Computed values

Ba₄Sr₃Ca₂ (C2/m) by DFT (r2SCAN) → cell length a 19.82 Å, unit-cell edge length b 6.869 Å, unit cell dimension c 7.963 Å, calculated density 2.923 g/cm3, mean NN distance 4.107 Å, β angle of the conventional unit cell 110.8 °
BaCaHf₂O₆ (Imm2) by DFT (r2SCAN) → cell length a 5.835 Å, unit-cell edge length b 8.135 Å, unit cell dimension c 5.790 Å
Ti₂PSb (P6₃/mmc), Sn replacing Sb (Sn_Sb), 1 in 8 by DFT (r2SCAN) → cell length a 3.631 Å, unit cell dimension c 12.63 Å, mean dopant–neighbour distance over the 6 closest atoms 2.841 Å, change in average atomic volume 0.084 %
Ga₂SeTe₂ (Cm), Bi replacing Te (Bi_Te), 1 in 14 by DFT (r2SCAN) → cell length a 7.290 Å, unit-cell edge length b 12.14 Å, unit cell dimension c 4.159 Å, mean dopant–neighbour distance over the 3 closest atoms 2.736 Å, change in average atomic volume -0.215 %
MgCd2ZnO4 (C2/m), Hg substituting for Cd, 1 in 8 by DFT (r2SCAN) → cell length a 10.70 Å, unit-cell edge length b 3.151 Å, unit cell dimension c 5.458 Å, mean dopant–neighbour distance over the 6 closest atoms 2.394 Å, change in average atomic volume 0.745 %
CaMnIn4Se8 (R3m) by DFT-PBEsol → cell length a 8.130 Å, unit cell dimension c 19.47 Å
CsHS₂O₇ (P1̄) by hybrid DFT (HSE06) → cell length a 5.502 Å, unit-cell edge length b 8.157 Å, unit cell dimension c 9.056 Å; vs experiment: a = 5.376, b = 7.847, c = 8.679 Å (crystal structure determination, on the paper's own axes)
ZrSnSe₂S₂ (P4̄) by DFT (r2SCAN) → cell length a 5.940 Å, unit cell dimension c 10.65 Å
TeOSe (P2₁/m) by HSE06+D3 → cell length a 4.420 Å, unit-cell edge length b 3.656 Å, unit cell dimension c 8.018 Å, calculated density 5.753 g/cm3, mean NN distance 2.141 Å, average distance between Se and its 2 nearest neighbours 2.608 Å
Ca₂LaRh (Cmcm), Ru replacing Rh (Ru_Rh), 1 in 6 by DFT (r2SCAN) → cell length a 3.958 Å, unit-cell edge length b 13.06 Å, unit cell dimension c 9.890 Å, mean dopant–neighbour distance over the 2 closest atoms 2.496 Å, change in average atomic volume -0.018 %
beta-bismuth monoiodide by r2SCAN+D3(BJ) → cell length a 14.82 Å, unit-cell edge length b 4.378 Å, unit cell dimension c 10.60 Å; vs experiment: a = 14.353, b = 4.423, c = 10.476 Å (beta, monoclinic base-centred, single crystal, 296 K, single-crystal X-ray diffraction, on the paper's own axes)
Pd₃In (Pm3̄m), Cr replacing In (Cr_In), 1 in 8 by DFT-PBEsol → cell length a 3.953 Å, mean dopant–neighbour distance over the 12 closest atoms 2.741 Å, change in average atomic volume -1.236 %
niobium tetratelluride (NbTe₄) (C2/c), Bi replacing Nb (Bi_Nb), 1 in 6 by DFT-PBEsol → cell length a 9.188 Å, unit-cell edge length b 9.217 Å, unit cell dimension c 6.974 Å, mean dopant–neighbour distance over the 8 closest atoms 3.133 Å, change in average atomic volume 3.085 %
TaMnRuGa (F4̄3m) by DFT-PBEsol → cell length a 6.035 Å, calculated density 12.29 g/cm3, mean NN distance 2.613 Å, minimum atomic pair distance r_min 2.613 Å
hexagonal IrAl₃ intermetallic (P6₃/mmc), Bi incorporated on the Ir sublattice, Bi doping level: 25% by DFT-PBEsol → cell length a 4.254 Å, unit cell dimension c 8.652 Å, mean dopant–neighbour distance over the 11 closest atoms 3.328 Å, change in average atomic volume 12.50 %
Hf₂Zr₂S₇Te (Pm), Se replacing S (Se_S) (site 3 of 7), 1 in 14 by r2SCAN+D3(BJ) → cell length a 6.400 Å, unit-cell edge length b 3.688 Å, unit cell dimension c 12.21 Å, mean dopant–neighbour distance over the 3 closest atoms 2.671 Å, change in average atomic volume 0.826 %
YCo₂P₂ (P4/nmm), Ru replacing Co (Ru_Co) (4-fold site), 1 in 16 by DFT (r2SCAN) (remark: doubtful) → cell length a 3.911 Å, unit cell dimension c 9.031 Å, mean dopant–neighbour distance over the 4 closest atoms 2.359 Å, change in average atomic volume 0.507 %
HfRuGe (Cc), Sn replacing Ge (Sn_Ge) (next to 3 Hf and 6 Ru), 1 in 12 by DFT (r2SCAN) → cell length a 10.10 Å, unit-cell edge length b 11.62 Å, unit cell dimension c 6.751 Å, mean dopant–neighbour distance over the 9 closest atoms 2.746 Å, change in average atomic volume 1.389 %
RbCrSnSe4 (Pm) by DFT (r2SCAN) → cell length a 6.534 Å, unit-cell edge length b 3.850 Å, unit cell dimension c 8.550 Å
A15 V₃Sn by DFT (r2SCAN) → cell length a 4.935 Å, calculated density 7.503 g/cm3, mean NN distance 2.540 Å, average distance between Sn and its 12 nearest neighbours 2.759 Å; vs experiment: a = 4.97 Å (diffraction)
AgCd₂InS₄ (I4̄2m), Pb replacing In (Pb_In), 1 in 5 by DFT (r2SCAN) → cell length a 5.900 Å, unit cell dimension c 11.63 Å, mean dopant–neighbour distance over the 4 closest atoms 2.676 Å, change in average atomic volume 1.195 %
Ag₃Cu₃P₂S₈ (P1) by DFT (r2SCAN) → cell length a 6.263 Å, unit-cell edge length b 6.367 Å, unit cell dimension c 7.701 Å
InGa₅AlSb₇ (Cm) by DFT (r2SCAN) → cell length a 31.31 Å, unit-cell edge length b 4.385 Å, unit cell dimension c 6.195 Å
Sn₃GeS₄Se₄, freestanding sheet by hybrid DFT (HSE06) → cell length a 3.690 Å, unit-cell edge length b 12.74 Å, thickness t measured between outermost atomic centres 3.307 Å
Pd4Ag3Cu (C2/m), Au substituting for Ag (next to 4 Ag and 8 Pd), 1 in 12 by DFT (r2SCAN) → cell length a 5.572 Å, unit-cell edge length b 5.571 Å, unit cell dimension c 8.386 Å, mean dopant–neighbour distance over the 12 closest atoms 2.826 Å, change in average atomic volume 0.081 %
Ni₆Cu₇Al (Amm2), Au replacing Ni (Au_Ni) (site 6 of 6), 16.7% Au by DFT-PBEsol → cell length a 4.126 Å, unit-cell edge length b 2.605 Å, unit cell dimension c 30.20 Å, mean dopant–neighbour distance over the 12 closest atoms 2.633 Å, change in average atomic volume 5.242 %
InGa₂As₂Sb (I4̄m2), Be replacing Ga (Be_Ga), 1 in 10 by DFT (r2SCAN) → cell length a 4.179 Å, unit cell dimension c 17.94 Å, mean dopant–neighbour distance over the 4 closest atoms 2.386 Å, change in average atomic volume -1.885 %
Fe7Co5Pd2 (P4/mmm) by DFT-PBEsol → cell length a 2.737 Å, unit cell dimension c 21.77 Å
UMn₄P₂ (P4₂/mnm) by DFT-PBEsol → cell length a 6.964 Å, unit cell dimension c 3.574 Å, calculated density 9.957 g/cm3, mean NN distance 2.345 Å, minimum atomic pair distance r_min 2.275 Å
Hf₆RuGa₂ (P6̄2m) by DFT (r2SCAN) → cell length a 7.830 Å, unit cell dimension c 3.317 Å
TaPd₂Cu (P4/mmm) by DFT (r2SCAN) → cell length a 2.850 Å, unit cell dimension c 7.256 Å, calculated density 12.88 g/cm3, mean NN distance 2.674 Å, average distance between Pd and its 12 nearest neighbours 2.759 Å
BeZn₃Se₄ (P4̄3m), Sb replacing Se (Sb_Se), 1 in 16 by DFT (r2SCAN) → cell length a 5.568 Å, mean dopant–neighbour distance over the 4 closest atoms 2.516 Å, change in average atomic volume 1.544 %